Task: estimate the r2SCAN+rVV10 result for kagome CoSn(0001) with a C15 ZrW2(111) overlayer.
Answer: work of separation 5.18 J/m², shortest distance across 2.44 Å and contact potential 0.539 eV

Task: estimate the r2SCAN+rVV10 with HSE06 band edges result for orthorhombic YF3(010)/orthorhombic KO(010), lattice match 3.
Answer: valence offset (film less substrate) -5.13 eV and conduction offset (film less substrate) 0.951 eV

Q: What does r2SCAN+rVV10 give for Pbcn Mo2C(101) on Fm-3m Ir2P(111)?
A: The work of separation is 4.23 J/m², the shortest distance across is 2.00 Å and the contact potential is -0.606 eV.

Q: What does r2SCAN+rVV10 with HSE06 band edges give for WSeTe/SnS bilayer (remark: this method failed a lab check: barrier for holes)?
A: The hole barrier from the lower sheet into the upper is -0.383 eV.

Task: estimate the r2SCAN+rVV10 result for monoclinic ZnSiO3(010) with a cubic RuAl(100) overlayer (remark: this method failed a lab check: work of separation).
Answer: work of separation 1.58 J/m²

Q: What does r2SCAN+rVV10 with HSE06 band edges give for c-BN(100) covered by cubic ScPd3(100) (remark: this method failed a lab check: a barrier's change between two metals on one substrate)?
A: The electron barrier is 2.74 eV and the hole barrier is 3.06 eV.

Task: estimate the r2SCAN+rVV10 result for rhombohedral LiPb(11-20) with a hexagonal Be(0001) overlayer.
Answer: work of separation 1.44 J/m², shortest distance across 2.38 Å and contact potential 1.60 eV

Q: What does DFT-r2SCAN give for the interface between silver and tungsten?
A: The interface energy is 2.11 J/m² and the work of separation is 2.34 J/m².

Q: What does r2SCAN+rVV10 give for I4/mmm Mn2Au(110) on Fm-3m Al(111)?
A: The work of separation is 2.92 J/m², the shortest distance across is 2.67 Å and the contact potential is 0.453 eV.

Q: What does r2SCAN+rVV10 with HSE06 band edges give for fluorite CaF2(110)/cubic Ag2O(110)?
A: The valence offset (film less substrate) is -3.49 eV and the conduction offset (film less substrate) is 4.97 eV.

Q: What does r2SCAN+rVV10 with HSE06 band edges give for tetragonal CaO2(001) covered by CsCl-type SmRh(100) (remark: this method failed a lab check: a barrier's change between two metals on one substrate; 4f levels left out)?
A: The electron barrier is 1.80 eV and the hole barrier is 3.30 eV.

Q: What does r2SCAN+rVV10 with HSE06 band edges give for orthorhombic MgB4(100)/trigonal Ge2Sb2Te5(0001)?
A: The valence offset (film less substrate) is 0.859 eV and the conduction offset (film less substrate) is 1.20 eV.

Task: estimate the r2SCAN+rVV10 with HSE06 band edges result for orthorhombic Si2N2O(110)/tetragonal GeO2(100).
Answer: valence offset (film less substrate) 2.02 eV and conduction offset (film less substrate) 4.92 eV

Q: What does DFT-r2SCAN give for an AuCo gate on a-Al2O3 (remark: a learned potential made the glass; this method failed a lab check: effective work function on HfO₂)?
A: The effective work function is 4.78 eV.

Task: estimate the r2SCAN+rVV10 result for P42/mnm MgH2(100) on Fm-3m CrN(100).
Answer: work of separation 1.87 J/m², shortest distance across 1.74 Å and interface dipole -0.550 eV

Q: What does r2SCAN+rVV10 give for Fm-3m LaS(100) on Fm-3m PbS(100) (remark: this method failed a lab check: work of separation)?
A: The work of separation is 1.12 J/m².

Q: What does r2SCAN+rVV10 with HSE06 band edges give for cubic SrN2O6(110)/cubic ZnS(110), lattice match 2?
A: The valence offset (film less substrate) is -2.89 eV and the conduction offset (film less substrate) is -0.513 eV.

Task: estimate the r2SCAN+rVV10 result for orthorhombic Al4CO4(010) with an α2-Ti3Al(10-10) overlayer.
Answer: shortest distance across 1.97 Å and interface dipole -0.515 eV

Task: estimate the r2SCAN+rVV10 result for orthorhombic CaTiO3(010) with a hexagonal ZnO(11-20) overlayer.
Answer: work of separation 2.27 J/m², shortest distance across 1.94 Å and interface dipole -0.0314 eV

Task: estimate the r2SCAN+rVV10 result for hexagonal BaNiO3(11-20) with a cubic Ca3SnO(100) overlayer.
Answer: work of separation 1.53 J/m², shortest distance across 2.30 Å and interface dipole -2.32 eV

Task: estimate the r2SCAN+rVV10 result for monoclinic YTaO4(001) with a hexagonal LaCu2(0001) overlayer (remark: this method failed a lab check: work of separation).
Answer: work of separation 1.40 J/m²

Experiment gives NaWO3 (Pm-3m) a volume of 11.50 Å³/atom (diffraction).
Q: What does DFT-r2SCAN give for NaWO3 [Pm-3m]?
A: The volume is 11.7 Å³ per atom.

Task: estimate the r2SCAN+rVV10 result for cubic KHgF3(110) with a cubic RbCaF3(110) overlayer.
Answer: work of separation 1.01 J/m², shortest distance across 2.23 Å and interface dipole -0.173 eV

Q: What does r2SCAN+rVV10 with HSE06 band edges give for tetragonal PbClF(001)/cuprite Cu2O(110)?
A: The valence offset (film less substrate) is -3.55 eV and the conduction offset (film less substrate) is -1.22 eV.